Computed values

When the (11-20) facet of rhombohedral As1 Br1 Zn2 (space group R3m, no. 160) (slab thickness = 10.1 Å) is calculated with HSE06, the calculated band gap E<sub>g</sub> is 1.68 eV. When a sheet of Ga<sub>2</sub>TeSe (space group R3m) (2-layer-thick film) is calculated with rev-vdW-DF2 (remark: doubtful), the ionization potential is 4.99 eV. When Hf<sub>3</sub>N<sub>4</sub> (space group I-43d) is calculated with HSE06@PBE, the calculated band gap E<sub>g</sub> is 2.99 eV. In experiments on Hf3N4 (cubic Th3P4 type, I-43d), the band gap is 1.8 eV (nearly direct; spectroscopy combined with theory, soft X-ray spectroscopy). When IrSn<sub>2</sub>(111) (space group Fm-3m) (slab thickness = 11.0 Å) is calculated with PBEsol, the calculated band gap E<sub>g</sub> is 0.00 eV. When bulk IrSn2 (Fm-3m) is measured, the band gap is 0 eV (a metal, no gap). When the neutral C interstitial in TiNbB<sub>4</sub> (space group P6/mmm) (24-atom simulation cell, with respect to the elemental phases) is calculated with r2SCAN, the E<sub>f</sub> is 6.07 eV. When a (010) film of TiGe<sub>2</sub> (about 11 Å thick, with silicon in place of the outermost germanium) is calculated with r2SCAN, the vacuum work function is 4.67 eV. When a substitutional Si impurity at the Sb site (next to 1 Al and 3 Ga) in GaAl<sub>2</sub>Sb<sub>3</sub> (space group P3m1) (substituted fraction x = 1/12) is calculated with PBE+D3(BJ), the substitution energy is 0.88 eV. We ran r2SCAN on a substitutional In impurity at the Sn site (next to 3 Co and 3 Cu) in CoAuCu<sub>2</sub>Sn<sub>4</sub> (space group P3m1) (25% In substitution) and found that its average DOS within approximately ±0.4 eV of the Fermi level is 0.532 states/eV per atom. We ran r2SCAN+D3(BJ) on a neutral Se vacancy (site 1 of 4) in WMoS2Se2 (space group P3m1) (36-atom cell) and found that its average outward displacement of the defect's nearest neighbors is -0.028 Å and its maximum host-atom displacement Δr<sub>max</sub> is 0.050 Å. We ran r2SCAN on Zr<sub>3</sub>NbMo<sub>2</sub>N<sub>6</sub> (space group Cm) and found that its calculated band gap E<sub>g</sub> is 0.00 eV. When a sheet of rhombohedral BN (1 monolayer) is calculated with LDA, the enthalpy of formation is -1.52 eV/atom. We ran PBE on a neutral Ag vacancy in KRbAgAlF<sub>6</sub> (space group F-43m) (supercell size: 40 atoms) and found that its total spin magnetic moment of the cell is 1 μB and its largest local spin magnetic moment μ<sub>spin</sub> is 0.239 μB. We ran r2SCAN on a substitutional C impurity at the N site (next to 3 Ti and 3 Zr) in ZrTi<sub>2</sub>Cr<sub>2</sub>N<sub>5</sub> (space group R3m) (20% C substitution) and found that its average DOS within approximately ±0.4 eV of the Fermi level is 0.225 states/eV per atom, its spin polarization around the Fermi energy is -21.74 %, its total spin magnetic moment of the cell is 5.051 μB and its largest local spin magnetic moment μ<sub>spin</sub> is 2.309 μB. When Si substituting for Al (site 4 of 6) in GaAl6N7 (space group R3m) (4.17% Si) is calculated with r2SCAN, the cell length a is 3.099 Å, the lattice parameter c is 53.10 Å, the average nearest-neighbor distance at the 4-coordinate dopant site is 1.793 Å and the volume change per atom is -0.409 %. We ran HSE06@PBE on GeSiO<sub>4</sub>(100) (space group Pmn2<sub>1</sub>) (slab thickness = 4.2 Å) and found that its calculated band gap E<sub>g</sub> is 1.88 eV. When the (100) surface of VS2 (space group P42/mnm) (8.5 Å film) is calculated with PBEsol, the vacuum work function is 5.69 eV. We ran HSE06@PBE on SiO2 (space group C2221) and found that its calculated band gap E<sub>g</sub> is 7.54 eV. When SiO2 (α-quartz, P3121) is measured, the band gap is 8.9 eV. When a sheet of Bi<sub>3</sub>SbSe<sub>4</sub>Te<sub>2</sub> is calculated with WC (remark: doubtful: it includes the strain energy of another functional's geometry), the enthalpy of formation is -0.27 eV/atom. We ran PBE on Ge<sub>3</sub>Si (space group P6<sub>3</sub>mc) (remark: doubtful: it includes the strain energy of another functional's geometry) and found that its enthalpy of formation is 0.04 eV/atom. We ran AM05 on Sn<sub>2</sub>Ge<sub>5</sub>C (space group Pm) and found that its average DOS within approximately ±0.4 eV of the Fermi level is 0.238 states/eV per atom. When a neutral Hf vacancy (8-fold site) in Hf2SnSiO8 (space group I-4m2) (24-atom cell) is calculated with optB88-vdW, the calculated maximum bandgap in the neighbourhood of the Fermi energy is 2.772 eV and the calculated E<sub>LUMO</sub> − E<sub>HOMO</sub> is 0.580 eV. We ran vdW-DF-cx on a substitutional Sc impurity at the Ca site in novgorodovaite (CaCH<sub>2</sub>O<sub>3</sub>Cl) (substituted fraction x = 1/4) and found that its total spin magnetic moment of the cell is 1 μB and its largest local spin magnetic moment μ<sub>spin</sub> is 0.209 μB. We ran HSE06@PBE on a neutral Cl vacancy (site 2 of 3) in Li<sub>6</sub>Cl<sub>5</sub>Br (space group P2/m) (supercell size: 24 atoms) and found that its calculated maximum bandgap in the neighbourhood of the Fermi energy is 3.249 eV, its calculated E<sub>LUMO</sub> − E<sub>HOMO</sub> is 0.818 eV, its total spin magnetic moment of the cell is 1 μB and its largest local spin magnetic moment μ<sub>spin</sub> is 0.016 μB. When a neutral Se vacancy in cubic PdSe<sub>2</sub> (24-atom simulation cell, Pd-rich chemical potentials) is calculated with revPBE (remark: doubtful: it includes the strain energy of another functional's geometry), the E<sub>f</sub> is 0.38 eV. We ran PBEsol on a neutral S vacancy in chalcopyrite AgAlS<sub>2</sub> (supercell size: 32 atoms) and found that its calculated maximum bandgap in the neighbourhood of the Fermi energy is 1.621 eV and its calculated E<sub>LUMO</sub> − E<sub>HOMO</sub> is 1.621 eV. When undoped AgAlS2 (I-42d) is measured, the band gap is 3.13 eV (single crystal, room-temperature gap). When a neutral N vacancy (site 1 of 4) in CrMoN<sub>2</sub> (space group P3m1) (32-atom simulation cell, with respect to the elemental phases) is calculated with PBE (remark: doubtful: it includes the strain energy of another functional's geometry), the E<sub>f</sub> is 0.93 eV. When MgCu2 (space group Fd-3m) is calculated with r2SCAN (remark: doubtful: it includes the strain energy of another functional's geometry), the enthalpy of formation is -0.11 eV/atom. As measured, it has a formation enthalpy of -33.55 kJ/mol (calorimetry). We ran PBE on a neutral Y vacancy (site 2 of 2) in LaY3P4 (space group I4/mmm) (32-atom cell, from the pure elements) and found that its E<sub>f</sub> is 7.07 eV. When TiAs(11-20) (space group P6<sub>3</sub>/mmc) (slab thickness = 5.5 Å) is calculated with r2SCAN+rVV10, the average DOS within approximately ±0.2 eV of the Fermi level is 0.609 states/eV per atom. When a substitutional Br impurity at the Se site (next to 2 Hf and 1 Pt) in HfPtS<sub>2</sub>Se<sub>2</sub> (space group Pm) (substituted fraction x = 1/8) is calculated with PBE (remark: doubtful: it includes the strain energy of another functional's geometry), the substitution energy is -0.21 eV. When a sheet of tetradymite-type Bi2Te2Se (space group R-3m) (2 layers) is calculated with PBE+D3(BJ), the energy of cleavage is 0.44 J/m². We ran WC on Al4SbAs3 (space group P-43m) and found that its hole effective mass (harmonic mean over directions) is 0.182 m0.